Within DFT-r2SCAN, monoclinic Tl4C2SeS5 [C2, No. 5] is found to have a lattice parameter a of 11.04 Å, a b-axis lattice constant of 6.828 Å, a length of lattice vector c of 9.412 Å, a ρ_calc of 5.739 g cm⁻³, a mean nearest-neighbor separation of 2.191 Å and a lattice angle β of the conventional cell of 118.2 degrees.
pyrochlore Lu2V2O7 [Fd-3m, No. 227] was studied in DFT-r2SCAN, where its lattice parameter a equals 9.919 Å, its ρ_calc equals 7.674 g cm⁻³, its mean nearest-neighbor separation equals 1.991 Å, its shortest O–neighbor distance in the first coordination shell equals 1.932 Å and its distance from O to its farthest first-shell neighbor equals 2.148 Å. Experiment gives Lu2V2O7 (Fd-3m) a = 9.937 Å (powder XRD).
cubic TiCo [Pm-3m, No. 221] was studied in DFT-PBEsol (remark: not the ground state), where its lattice parameter a equals 2.938 Å, its ρ_calc equals 6.991 g cm⁻³ and its mean nearest-neighbor separation equals 2.545 Å. In the lab, TiCo (Pm-3m) shows a = 2.992 Å (X-ray diffraction).
Within DFT-r2SCAN, orthorhombic ScZr7 [Immm, No. 71] is found to have a lattice parameter a of 3.170 Å, a b-axis lattice constant of 9.915 Å, a length of lattice vector c of 11.97 Å, a ρ_calc of 6.032 g cm⁻³ and a mean nearest-neighbor separation of 3.008 Å.
C10H14O4Pt [P-1] (+0.5% biaxial strain in the (001) plane) was studied in r²SCAN+rVV10, where its lattice parameter a equals 5.730 Å, its b-axis lattice constant equals 6.814 Å, its length of lattice vector c equals 7.885 Å, its ρ_calc equals 2.485 g cm⁻³, its mean nearest-neighbor separation equals 1.173 Å and its shortest Pt–neighbor distance in the first coordination shell equals 1.985 Å. Experiment gives C10H14O4Pt (P-1) a = 5.724, b = 7.075, c = 7.942 Å (single crystal, 200 K, single-crystal X-ray diffraction, on the paper's own axes).
rhombohedral copper aluminum oxide [R3m, No. 160] was studied in DFT-PBEsol, where its lattice parameter a equals 3.116 Å, its length of lattice vector c equals 15.71 Å, its ρ_calc equals 4.620 g cm⁻³ and its mean nearest-neighbor separation equals 1.824 Å. In the lab, CuAlO2 (rhombohedral, R-3m) shows a density of 5.104 g/cm³ (X-ray).
Within DFT-HSE06, monoclinic Na2ScBiSe2S2 [P2/m, No. 10] (+1.5% biaxial strain in the (001) plane) is found to have a lattice parameter a of 7.063 Å, a b-axis lattice constant of 4.039 Å, a length of lattice vector c of 7.164 Å, a ρ_calc of 4.509 g cm⁻³, a mean nearest-neighbor separation of 2.770 Å and a shortest Se–neighbor distance in the first coordination shell of 2.760 Å.
Within DFT-HSE06, ilmenite-type magnesium metagermanate (+0.5% uniaxial strain along [0001]) is found to have a lattice parameter a of 4.932 Å, a length of lattice vector c of 13.81 Å, a ρ_calc of 4.964 g cm⁻³, a mean nearest-neighbor separation of 1.892 Å, a shortest Ge–neighbor distance in the first coordination shell of 1.860 Å and a distance from Ge to its farthest first-shell neighbor of 1.945 Å. Experiment gives unstrained MgGeO3 (R-3) a = 4.938, c = 13.743 Å (diffraction). Experiment gives unstrained MgGeO3 (ilmenite, R-3) a density of 4.97 g/cm³.
FeB-type manganese monoboride (+0.75% uniaxial strain along [010]) was studied in DFT-PBEsol, where its lattice parameter a equals 5.347 Å, its b-axis lattice constant equals 2.985 Å, its length of lattice vector c equals 4.064 Å, its ρ_calc equals 6.733 g cm⁻³, its mean nearest-neighbor separation equals 1.975 Å and its shortest B–neighbor distance in the first coordination shell equals 1.807 Å. In the lab, MnB (Pnma) shows a = 5.58, b = 2.98, c = 4.15 Å (room-temperature XRD, on the paper's own axes). In the lab, unstrained MnB (Pnma) shows a density of 6.2 g/cm³ (288 K).
orthorhombic Ca2CdPSb [Cmc21, No. 36] (-1% uniaxial strain along [100]) was studied in DFT-r2SCAN, where its lattice parameter a equals 4.326 Å, its b-axis lattice constant equals 16.36 Å, its length of lattice vector c equals 7.626 Å, its ρ_calc equals 4.250 g cm⁻³, its mean nearest-neighbor separation equals 2.789 Å and its shortest Ca–neighbor distance in the first coordination shell equals 2.860 Å.
Within r²SCAN+D3(BJ), ZrSe3 [Cmcm] is found to have a lattice parameter a of 5.426 Å, a b-axis lattice constant of 19.09 Å, a length of lattice vector c of 3.760 Å, a ρ_calc of 5.595 g cm⁻³, a mean nearest-neighbor separation of 2.540 Å and a shortest Zr–neighbor distance in the first coordination shell of 2.732 Å.
Within DFT-r2SCAN, orthorhombic Ti3MoAl2 [Cmmm, No. 65] (-3% biaxial strain in the (100) plane) is found to have a lattice parameter a of 4.611 Å, a b-axis lattice constant of 13.17 Å, a length of lattice vector c of 6.052 Å, a ρ_calc of 5.304 g cm⁻³, a mean nearest-neighbor separation of 2.641 Å and a shortest Mo–neighbor distance in the first coordination shell of 2.614 Å.
Within DFT-PBEsol, trigonal GaBN2 [P3m1, No. 156] is found to have a lattice parameter a of 2.873 Å, a length of lattice vector c of 4.784 Å, a ρ_calc of 5.269 g cm⁻³ and a mean nearest-neighbor separation of 1.651 Å.
monoclinic C20H12N4S4 [C2/c, No. 15] (at 2 GPa) was studied in r²SCAN+D3(BJ), where its lattice parameter a equals 10.80 Å, its b-axis lattice constant equals 8.452 Å, its length of lattice vector c equals 17.53 Å, its ρ_calc equals 1.857 g cm⁻³, its mean nearest-neighbor separation equals 1.251 Å and its shortest S–neighbor distance in the first coordination shell equals 1.606 Å. In experiments on C20H12N4S4 (C2/c), a = 11.796, b = 8.562, c = 18.814 Å (single crystal, 293 K, single-crystal X-ray diffraction, on the paper's own axes).
orthorhombic Au2Ag6Bi [Immm, No. 71] (at 6 GPa) was studied in DFT-r2SCAN (remark: doubtful: the k-mesh, or the interpolation on it, may be too coarse), where its lattice parameter a equals 3.038 Å, its b-axis lattice constant equals 8.769 Å, its length of lattice vector c equals 12.04 Å and its distance from Bi to its farthest first-shell neighbor equals 3.038 Å.
Within DFT-HSE06, monoclinic ordered Sn1.5Si1.5N4 [C2, No. 5] (+1.5% uniaxial strain along [001]) is found to have a lattice parameter a of 9.724 Å, a b-axis lattice constant of 6.987 Å, a length of lattice vector c of 6.855 Å, a ρ_calc of 5.447 g cm⁻³, a mean nearest-neighbor separation of 1.797 Å and a shortest Si–neighbor distance in the first coordination shell of 1.704 Å.
tetragonal Y3ZrRh4 [P4/mmm, No. 123] was studied in DFT-r2SCAN, where its lattice parameter a equals 3.350 Å, its length of lattice vector c equals 13.86 Å, its ρ_calc equals 8.217 g cm⁻³, its mean nearest-neighbor separation equals 2.888 Å, its shortest Y–neighbor distance in the first coordination shell equals 2.926 Å and its distance from Y to its farthest first-shell neighbor equals 3.494 Å.
Within DFT-r2SCAN, orthorhombic ordered ScSn0.75Ge0.25 [Pmm2, No. 25] (-2% uniaxial strain along [001]) is found to have a lattice parameter a of 4.052 Å, a b-axis lattice constant of 4.221 Å, a length of lattice vector c of 10.46 Å, a ρ_calc of 5.651 g cm⁻³, a mean nearest-neighbor separation of 2.831 Å and a shortest Sn–neighbor distance in the first coordination shell of 2.831 Å.
Within DFT-r2SCAN, monoclinic AlInBi4Se8 [P2/m, No. 10] (+1% uniaxial strain along [100]) is found to have a lattice parameter a of 7.649 Å, a b-axis lattice constant of 3.849 Å, a length of lattice vector c of 13.15 Å, a ρ_calc of 6.908 g cm⁻³, a mean nearest-neighbor separation of 2.711 Å and a shortest In–neighbor distance in the first coordination shell of 2.750 Å.
Within DFT-r2SCAN, rhombohedral Li5HF4 [R-3m, No. 166] is found to have a lattice parameter a of 2.813 Å, a length of lattice vector c of 34.59 Å, a ρ_calc of 2.347 g cm⁻³ and a mean nearest-neighbor separation of 1.990 Å.
Within DFT-r2SCAN, rhombohedral Cu3Se2 [R32, No. 155] (at 8 GPa) is found to have a lattice parameter a of 6.110 Å, a length of lattice vector c of 7.172 Å, a ρ_calc of 7.489 g cm⁻³, a mean nearest-neighbor separation of 2.400 Å, a shortest Cu–neighbor distance in the first coordination shell of 2.400 Å and a distance from Cu to its farthest first-shell neighbor of 2.578 Å. Measurements on Cu3Se2 (umangite, tetragonal, P-421m) at ambient pressure find a density of 6.604 g/cm³ (298 K, natural mineral).
trigonal NbWMn4 [P-3m1, No. 164] (+1% biaxial strain in the (0001) plane) was studied in DFT-r2SCAN, where its lattice parameter a equals 4.775 Å, its length of lattice vector c equals 7.689 Å, its ρ_calc equals 10.86 g cm⁻³, its mean nearest-neighbor separation equals 2.466 Å, its shortest W–neighbor distance in the first coordination shell equals 2.702 Å and its distance from W to its farthest first-shell neighbor equals 2.906 Å.
Within DFT-HSE06, MgHg2Zn3Te6 [Pmm2] (at 4 GPa) is found to have a lattice parameter a of 4.360 Å, a b-axis lattice constant of 4.368 Å, a length of lattice vector c of 18.55 Å, a ρ_calc of 6.519 g cm⁻³, a mean nearest-neighbor separation of 2.650 Å and a shortest Te–neighbor distance in the first coordination shell of 2.608 Å.
Sc6S2OSe6 [Imm2] (-3.6% biaxial strain in the (001) plane) was studied in DFT-HSE06, where its lattice parameter a equals 11.69 Å, its b-axis lattice constant equals 12.21 Å, its length of lattice vector c equals 6.563 Å, its ρ_calc equals 2.921 g cm⁻³, its mean nearest-neighbor separation equals 2.345 Å and its shortest Sc–neighbor distance in the first coordination shell equals 1.855 Å.
monoclinic BiSb3Te6 [C2/c, No. 15] was studied in DFT-PBEsol (remark: doubtful: the k-mesh, or the interpolation on it, may be too coarse), where its lattice parameter a equals 7.947 Å, its b-axis lattice constant equals 22.35 Å, its length of lattice vector c equals 7.392 Å and its lattice angle β of the conventional cell equals 109.2 degrees.
Within DFT-r2SCAN, cubic MgHfCu4 [F-43m, No. 216] is found to have a lattice parameter a of 6.968 Å, a ρ_calc of 8.971 g cm⁻³ and a mean nearest-neighbor separation of 2.602 Å.
Within DFT-r2SCAN, Mg6Si2NF [Fm-3m] (-0.8% biaxial strain in the (111) plane) is found to have a lattice parameter a of 8.489 Å, a ρ_calc of 2.552 g cm⁻³, a mean nearest-neighbor separation of 2.253 Å, a shortest Si–neighbor distance in the first coordination shell of 2.990 Å, a distance from Si to its farthest first-shell neighbor of 3.016 Å and an ε_⊥ (normal to the (111) plane) of 0.427 %.
Within DFT-r2SCAN, monoclinic CoAu5 [C2/m, No. 12] (remark: doubtful: two programs disagree under PBEsol) is found to have a lattice parameter a of 9.449 Å.
Within DFT-r2SCAN, triclinic Mg2Sn2PAs3 [P1, No. 1] is found to have a lattice parameter a of 6.022 Å, a b-axis lattice constant of 6.059 Å, a length of lattice vector c of 7.276 Å, a ρ_calc of 4.178 g cm⁻³ and a mean nearest-neighbor separation of 2.567 Å.
Within DFT-r2SCAN, monoclinic NbV7B8 [C2, No. 5] (+3% biaxial strain in the (001) plane) is found to have a lattice parameter a of 4.404 Å, a b-axis lattice constant of 16.78 Å, a length of lattice vector c of 4.237 Å, a ρ_calc of 5.687 g cm⁻³, a mean nearest-neighbor separation of 2.032 Å and a shortest Nb–neighbor distance in the first coordination shell of 2.282 Å.
monoclinic BaSrGeS4 [P21/m, No. 11] (-2.4% uniaxial strain along [100]) was studied in DFT-HSE06, where its lattice parameter a equals 6.649 Å, its b-axis lattice constant equals 6.823 Å, its length of lattice vector c equals 8.642 Å, its ρ_calc equals 3.801 g cm⁻³, its mean nearest-neighbor separation equals 2.449 Å and its shortest S–neighbor distance in the first coordination shell equals 2.193 Å.
tetragonal Bi2OS2 [P4/nmm, No. 129] was studied in HSE06+D3, where its lattice parameter a equals 3.930 Å, its length of lattice vector c equals 13.97 Å, its ρ_calc equals 7.669 g cm⁻³, its mean nearest-neighbor separation equals 2.488 Å, its shortest S–neighbor distance in the first coordination shell equals 2.490 Å and its distance from S to its farthest first-shell neighbor equals 2.804 Å. When Bi2OS2 (P4/nmm) is measured, a = 3.961, c = 13.802 Å (tetragonal layered, CeOBiS2 type, 300 K, synchrotron powder XRD).